| crystal | symmetry | case | theory | remark | result | observed |
|---|---|---|---|---|---|---|
| hexagonal NiSb (10-10)/orthorhombic ZnGeN2 (010) stack | - | - | r2SCAN+rVV10 | - | minimum interfacial distance 2.11 Å; potential step due to the interface dipole -0.371 eV | - |
| orthorhombic RuB2 (110)/hexagonal InN (11-20) stack | - | - | r2SCAN+rVV10 | - | minimum interfacial distance 1.49 Å; potential step due to the interface dipole 0.663 eV | - |
| 3C-Ag (100)/β-BeO2H2 (011) stack, lattice match 3 | - | - | r2SCAN+rVV10 | this method failed a lab check: work of separation | work of separation (WoS) 0.465 J m-2 | - |
| Fd-3m LiGa(100) on I41/a HfGeO4(001) | - | - | r2SCAN+rVV10 | - | minimum interfacial distance 1.78 Å; potential step due to the interface dipole -0.619 eV | - |
| cubic TiC (100)/tetragonal GeO2 (100) stack | - | - | r2SCAN+rVV10 | - | minimum interfacial distance 1.93 Å; potential step due to the interface dipole -2.28 eV | - |
| monolayer MoTe2 on Sb(0001) | - | - | r2SCAN+rVV10 | - | unrelaxed W_sep 0.263 J m-2; interlayer spacing at the contact 3.65 Å; contact work function 4.14 eV; vacuum level shift on adding the 2D layer -0.0880 eV | - |
| Fm-3m Au(110) on P63/mmc MnBi(10-10) | - | - | r2SCAN+rVV10 | - | work of separation (WoS) 1.80 J m-2; minimum interfacial distance 2.65 Å; Φ(Au) − Φ(MnBi) 0.490 eV | - |
| Zr3Ru/Al2O3 | - | - | r²SCAN | a learned potential made the glass | metal work function after separation from the dielectric 3.26 eV; rigid work of separation 3.34 J m-2 | - |
| cubic MgS (100) covered by B3 AlSb (110) | - | - | r2SCAN+rVV10 with HSE06 band edges | - | valence-band offset (AlSb minus MgS) 1.53 eV; conduction-band offset (AlSb minus MgS) -0.750 eV | - |
| bilayer MgPSe3 | - | - | r2SCAN+rVV10 | - | out-of-plane interlayer stiffness 43.1 GPa/nm; shear stiffness per unit area 13.2 GPa/nm; interlayer gap between outermost atomic planes 3.34 Å | - |
| gallium niobium fluoride GaNbF6 | R-3 | (01-12) surface | r²SCAN | - | ionization potential (IP) 7.48 eV | - |
| Pm-3m NiAl(110) on Fm-3m K2PtCl6(110) | - | - | r2SCAN+rVV10 | this method failed a lab check: work of separation | work of separation (WoS) 0.384 J m-2 | - |
| junction between K0.5Na0.5Ta0.5Nb0.5O3 and La0.5Bi0.5Ga0.25Sc0.75O3, (001) orientation, at the in-plane lattice constant of SrTiO3 | - | - | a dielectric-dependent hybrid + spin-orbit coupling | this method failed a lab check: barrier for electrons | conduction-band offset (La0.5Bi0.5Ga0.25Sc0.75O3 minus K0.5Na0.5Ta0.5Nb0.5O3) 1.27 eV | - |
| trigonal La2O3 (0001)/cubic CsPbF3 (100) stack | - | - | r2SCAN+rVV10 | - | work of separation (WoS) 0.620 J m-2; minimum interfacial distance 2.22 Å; potential step due to the interface dipole 0.238 eV | - |
| barium trisulfide | P-421m | - | HSE06 | - | calculated bandgap energy 2.47 eV | BaS3 (P-421m): band gap 2.51 eV (nanostructure, diffuse reflectance) |
| bilayer CaHI | - | - | r2SCAN+rVV10 | - | reversible work of separation per unit interface area 0.237 J m-2; shear stiffness per unit area 15.8 GPa/nm; interlayer gap between outermost atomic planes 3.22 Å | - |
| 2D heterostructure GaGeTe/MoSeS | - | - | r2SCAN+rVV10 with HSE06 band edges | this method failed a lab check: barrier for holes | valence-band offset (MoSeS minus GaGeTe) -0.893 eV | - |
| P63/mmc Hf(0001) on Fm-3m Be2C(111) | - | - | r2SCAN+rVV10 | this method failed a lab check: work of separation | work of separation (WoS) 3.15 J m-2 | - |
| hexagonal TaB2 (10-12)/cubic Sc3InN (100) stack | - | - | r2SCAN+rVV10 | - | work of separation (WoS) 3.87 J m-2; minimum interfacial distance 2.15 Å; Φ(TaB2) − Φ(Sc3InN) 0.710 eV | - |
| Pnma CaTiO3(010) on Cmc21 SrBi2Ta2O9(100) | - | - | r2SCAN+rVV10 with HSE06 band edges | - | valence-band offset (CaTiO3 minus SrBi2Ta2O9) -0.138 eV; conduction-band offset (CaTiO3 minus SrBi2Ta2O9) 0.0532 eV | - |
| monolayer TiS3 on Pb(111) | - | - | r2SCAN+rVV10 with HSE06 band edges | this method failed a lab check: a barrier's change between two contacts, against spectra | n-SBH 0.195 eV; p-SBH 0.920 eV | - |
| P63/mmc Dy(10-10) on I4/mmm Ba2ZrO4(001) | - | - | r2SCAN+rVV10 with HSE06 band edges | this method failed a lab check: a barrier's change between two metals on one substrate; 4f levels left out | n-SBH 0.243 eV; p-SBH 4.37 eV | - |
| hexagonal MoSe2 (0001)/hexagonal BN (0001) stack | - | - | r2SCAN+rVV10 | - | work of separation (WoS) 0.349 J m-2; minimum interfacial distance 3.48 Å; potential step due to the interface dipole 0.236 eV | - |
| Fm-3m Rh(111) on Fm-3m Cs2SnCl6(111) | - | - | r2SCAN+rVV10 | this method failed a lab check: work of separation | work of separation (WoS) 0.903 J m-2 | - |